Formula & Symmetry & Case & Theory & Remark & Result & measured \\
\hline
InSc3O & Pm-3m & - & MACE-MPA-0 (machine-learned potential) & - & K0 93 GPa & - \\
Au3PSSe3 & Cm & - & PBEsol & - & atomic volume 22.5 A^3/atom & - \\
GeCO4 & I-4 & - & HSE06 & doubtful: two programs disagree under PBEsol & refractive index n (λ = 193 nm) 1.815; k at 193 nm 0.000 & - \\
NiNb5 & Cmmm & -2% uniaxial strain along [001] & PBEsol & - & atomic volume 16.2 A^3/atom & unstrained NiNb5 (Fd-3m): volume 16.44 Å³/atom (diffraction) \\
HgPd2MgSr & I-4m2 & - & LDA & - & atomic volume 21.1 A^3/atom & - \\
Fe2Ni & Immm & +2% biaxial strain in the (010) plane & r2SCAN & doubtful: it relaxed to a cell whose proportions differ from the given one's by over 8% & magnetic moment per atom 2.17 μB/atom & - \\
Ga3InP2Sb2 & I-4m2 & - & LDA & doubtful: it includes the strain energy of another functional's geometry & energy relative to the ordered Cmm2 structure 12.46 meV/atom & - \\
Zn4S2SeTe & Pm & - & Stillinger-Weber (force field) & without LO-TO splitting & top zone-centre optical mode 431 cm^-1 & - \\
Ca2SnO4 & Pbam & +2% biaxial strain in the (100) plane & HSE06 & - & maximum distance from Sn to its first-shell neighbors 2.158 angstrom; εzz (z normal to the (100) plane) -1.125 % & - \\
MgPb4S4Se & R3m & - & PET-OMAD-S (machine-learned potential) & without LO-TO splitting & top zone-centre optical mode 277 cm^-1 & - \\
CuNpSbO & P4/nmm & +5.4% shear strain between [110] and [001] & r2SCAN & - & D(E) averaged from about 0.2 eV below to about 0.2 eV above EF 0.742 states/eV per atom; degree of spin polarisation around EF 73.71 %; largest on-site spin moment 3.465 Bohr magnetons & - \\
Ga3CuNiPdY3 & P-6 & - & r2SCAN & - & atomic volume 18.6 A^3/atom & - \\
RuSr2S4 & I4/mmm & at 2 GPa & r2SCAN & - & theoretical bandgap 0.00 eV & - \\
GaIrRuCr & R3m & -2% uniaxial strain along [1-100] & PBEsol & - & theoretical bandgap 0.00 eV & - \\
VCo4Ga3 & Cmmm & Cmmm order with 42% unlike pairs & PBEsol & - & magnetic moment per atom 0.28 μB/atom & - \\
In2GaAlO6 & Cm & -0.5% biaxial strain in the (010) plane & PBEsol & - & theoretical bandgap 1.82 eV & - \\